| compound | symmetry | system | measured | functional | remark | result |
|---|---|---|---|---|---|---|
| rhombohedral Sc2SbTe | R-3m, rhombohedral | - | - | r2SCAN+rVV10 | - | density 5.59 g/cm³; cohesive energy 4.68 eV/atom; states at Fermi level 0.517 per eV per atom |
| triclinic BaBr4 | P-1, triclinic | - | - | r2SCAN+rVV10 | - | shear modulus 8 GPa; Young's modulus 22 GPa |
| tetragonal yttrium vanadate | I41/amd, tetragonal | (100) facet, against: water | - | r2SCAN | - | semilocal ionisation energy 7.94 eV; semilocal electron affinity 4.60 eV |
| trigonal AlSiO3 | P-31m, trigonal | (10-10) facet | - | r2SCAN+rVV10 | - | semilocal electron affinity 0.45 eV; semilocal ionisation energy 6.28 eV |
| AgCuHgSiSe4 | I-4 | B on Si's site | - | the study of a defect (r2SCAN, against HSE06's band edges) | - | defect's formation energy in mid-gap, under the growth that favours it 1.06 eV |
| orthorhombic La3Ni4Si4 | Immm, orthorhombic | - | - | PBEsol | - | density 6.43 g/cm³; energy above competing phases 10 meV/atom; states at Fermi level 0.92 per eV per atom |
| tetragonal ZrPt2In7 | I4/mmm, tetragonal | (114) facet | - | r2SCAN | - | work function 4.2 eV |
| NiAs-type PtSb | - | - | formation enthalpy -105 kJ/mol (298.15 K, direct synthesis calorimetry) | r2SCAN | - | formation energy -0.4 eV/atom |
| orthorhombic CaAlO(BO3) | Ccc2, orthorhombic | - | - | an estimate of Ce³⁺'s light (r2SCAN+U ΔSCF and a learned potential's force constants) | - | estimated Stokes shift of Ce³⁺ 0.23 eV; estimated width of each of Ce³⁺'s two emission bands at 300 K 196 meV |
| orthorhombic Ti3Bi | Cmcm, orthorhombic | - | - | PBEsol | - | volume 18 Å³/atom |
| hexagonal YRh3 | P63/mmc, hexagonal | - | - | r2SCAN | - | shear modulus 69 GPa; Young's modulus 185 GPa |
| orthorhombic GeS2F12 | Pnnm, orthorhombic | - | - | r2SCAN+rVV10 | - | formation energy -2.1 eV/atom |
| trigonal Zr8Sn4CN3 | P-3m1, trigonal | - | - | r2SCAN | - | magnetic moment 0.0 μB/atom |
| rhombohedral HgAl2S2 | R-3m, rhombohedral | - | - | vdW-DF3-opt2 | - | formation energy -0.7 eV/atom |
| Ba3Y2O6 | I4/mmm | interstitial O | - | r2SCAN, against HSE06's band edges | - | defect's acceptor level, above the valence-band top 1.10 eV; defect's deepest level, from the nearer band edge 1.10 eV |
| orthorhombic CuGaTeS | I212121, orthorhombic | - | - | r2SCAN | - | volume 23 Å³/atom |
| Fe2Pt | I4/mmm | - | - | r2SCAN | - | mean energy of a set of vacancies 0.98 eV |
| cubic TaSb | P213, cubic | - | - | r2SCAN | - | formation energy 0.0 eV/atom |
| GdCd5 | Cmmm | - | - | r2SCAN | - | magnetic moment 0.0 μB/atom |
| orthorhombic Ti5Ir | Cmmm, orthorhombic | (151) facet | - | r2SCAN | - | surface energy 2.2 J/m2 |
| cubic erbium stannate | Fd-3m, cubic | - | - | a search for surface states (r2SCAN) | a learned potential puts a cut that couldn't be used 0.39 J/m² lower; 4f levels left out | computed reach of empty surface states into the gap 0.77 eV; computed reach of filled surface states into the gap 1.25 eV; computed part of the gap that surface states fill 2.03 eV |
| monoclinic Tl3BiTe | P21/m, monoclinic | - | - | r2SCAN+rVV10 | - | computed band gap 0.0 eV |
| Ti4WC5 | I4/m | (001) surface | - | r2SCAN | - | work function 3.9 eV |
| Pu2Al3Ge | R-3m | - | - | r2SCAN | - | bulk modulus 80 GPa |